Q: What does revPBE give for TaPbSe2 [P-6m2]?
A: The a-axis lattice constant is 3.506 angstrom and the cell length c is 9.587 angstrom.
As measured, TaPbSe2 (P-6m2) has a = 3.45, c = 9.35 Å (alpha phase, hexagonal, X-ray diffraction).

Q: What does r2SCAN+U give for Co3Al2Si3O12 [Ia-3d]?
A: The E_form is -2.64 eV/atom.

Task: estimate the BEEF-vdW result for Cu2BaGeS4 [P3_121].
Answer: E_form -0.85 eV/atom

Task: estimate the HSEsol result for zircon VErO4.
Answer: V/N 12.6 Å³ per atom
In experiments on it, the volume is 13.17 Å³/atom (diffraction).

Q: What does LDA give for YbIn3 [Pm-3m]?
A: The P-wave velocity is 3.41 km/s, the transverse acoustic velocity is 1.97 km/s and the Debye characteristic temperature is 230 K.

Task: estimate the optB88-vdW result for K2SO4 [Pnma].
Answer: E_form -2.03 eV/atom
Experimentally, K2SO4 (Pnma) has a formation enthalpy of -1438 kJ/mol.

Q: What does revTPSS give for Td-WTe2?
A: The calculated band gap Eg is 0.00 eV.
Measurements on WTe2 (1T' monolayer, Pmn21) find a band gap of 0.06 eV (monolayer, film, doped, ARPES).

Q: What does r2SCAN0 give for Ca2N [R-3m]?
A: The a-axis lattice constant is 3.593 angstrom and the cell length c is 19.386 angstrom.
Experimentally, it has a = 3.627, c = 18.972 Å (298 K, diffraction).